Simulation summary

hybrid DFT (HSE06) predicts that Ca2Zr3O8 (C2/m) has a calculated min. direct gap of 4.55 eV, a mass per unit volume of 4.53 g cm⁻³ and a decomposition energy ΔE_d (compound minus competing phases) of 84 meV atom⁻¹.
hybrid DFT (HSE06) gives triclinic B2 Cs1 O5 Tl1 Zn1 (P1, no. 1) a calculated min. direct gap of 4.90 eV.
hybrid DFT (HSE06) predicts that orthorhombic Al1 Ga1 N2 (Pna2_1, no. 33) has a calculated min. direct gap of 4.40 eV.
hybrid DFT (HSE06) predicts that hexagonal O4 Ta2 Zn1 (P6_3/mmc, no. 194) has a calculated min. direct gap of 1.97 eV and a calculated fundamental gap including spin–orbit effects of 1.35 eV.
hybrid DFT (HSE06) predicts that tetragonal O5 Si1 Sr3 (P4/ncc, no. 130) has a calculated min. direct gap of 5.59 eV.
hybrid DFT (HSE06) gives SnNb2O6 (C2/c) a calculated min. direct gap of 2.57 eV and a calculated fundamental gap including spin–orbit effects of 2.45 eV. When it is measured, the optical gap is 2.3 eV (powder, diffuse reflectance).
hybrid DFT (HSE06) predicts that rhombohedral Ca1 Se1 (R-3m, no. 166) has a calculated min. direct gap of 3.70 eV and a calculated fundamental gap including spin–orbit effects of 2.97 eV. In experiments on Ca1 Se1 (Fm-3m), the smallest direct gap is 4.9 eV. In experiments on Ca1 Se1 (NaCl structure, Fm-3m), the band gap is 3.85 eV (2 K, indirect, X-Gamma).
hybrid DFT (HSE06) predicts that monoclinic Ga1 Nd1 O12 Pb2 Sr1 Ti3 (P2_1, no. 4) (remark: 4f levels left out) has a calculated min. direct gap of 3.65 eV and a calculated fundamental gap including spin–orbit effects of 3.48 eV.
hybrid DFT (HSE06) predicts that tetragonal As1 Cu1 Rb2 Se4 (I-4, no. 82) has a calculated min. direct gap of 1.74 eV, a calculated fundamental gap including spin–orbit effects of 1.72 eV, a mass per unit volume of 4.27 g cm⁻³ and a decomposition energy ΔE_d (compound minus competing phases) of 6 meV atom⁻¹.
hybrid DFT (HSE06) gives rhombohedral Ba3 Si2 Te6 (R-3c, no. 167) a calculated min. direct gap of 2.60 eV, a calculated fundamental gap including spin–orbit effects of 2.32 eV, a mass per unit volume of 4.72 g cm⁻³ and a decomposition energy ΔE_d (compound minus competing phases) of -3 meV atom⁻¹.
hybrid DFT (HSE06) gives orthorhombic B1 Cl1 S1 (Pnma, no. 62) a calculated min. direct gap of 3.92 eV.
hybrid DFT (HSE06) predicts that trigonal Li6 N4 Zn3 (P-3m1, no. 164) has a calculated min. direct gap of 1.74 eV.
hybrid DFT (HSE06) predicts that cubic O7 Y2 Zr2 (Fd-3m, no. 227) has a calculated min. direct gap of 4.46 eV.
hybrid DFT (HSE06) predicts that rhombohedral Ag3 In2 O12 P3 (R-3c, no. 167) has a calculated min. direct gap of 3.92 eV and a mass per unit volume of 4.99 g cm⁻³.
hybrid DFT (HSE06) predicts that cubic Hf3N4 (I-43d, no. 220) has a calculated min. direct gap of 1.95 eV, a calculated fundamental gap including spin–orbit effects of 1.83 eV, a mass per unit volume of 13.08 g cm⁻³ and a decomposition energy ΔE_d (compound minus competing phases) of 84 meV atom⁻¹. Measurements on it find a band gap of 1.8 eV (cubic Th3P4 type, nearly direct; spectroscopy combined with theory, soft X-ray spectroscopy), a band gap of 2.05 eV (soft X-ray absorption and emission spectroscopy) and a density of 13.06 g/cm³ (cubic (c-Hf3N4)).
hybrid DFT (HSE06) gives Sr2HfGeO6 (I4/m) a calculated min. direct gap of 6.45 eV and a calculated fundamental gap including spin–orbit effects of 6.39 eV.